compound	space group	case	experimental value	method	calculated bandgap [eV]
A15 Ti3Ir	Pm-3n	-	band gap 0 eV (a metal, no gap)	hybrid DFT (HSE06)	0.00
L12 Pt3Sn	-	under biaxial strain of +2% in the (001) plane, other dimensions fixed	-	hybrid DFT (HSE06)	0.00
RhIr2Al3	P4/mmm	-	-	DFT (LDA)	0.00
SrIn4	I4/mmm	-	-	hybrid DFT (HSE06)	0.00
ordered In0.5Ga0.5N	R-3m	-	In0.5Ga0.5N (alloy, wurtzite, P63mc): band gap 1.75 eV (film, 295 K, optical absorption)	N12	0.73
Na4Ni5Pd	Cm	-	-	DFT-PBEsol	0.00
AsF3	Pna21	4.5 GPa	-	LMBJ	6.61
Ba2Y2O5	C2/m	-	-	optB86b-vdW+U	2.93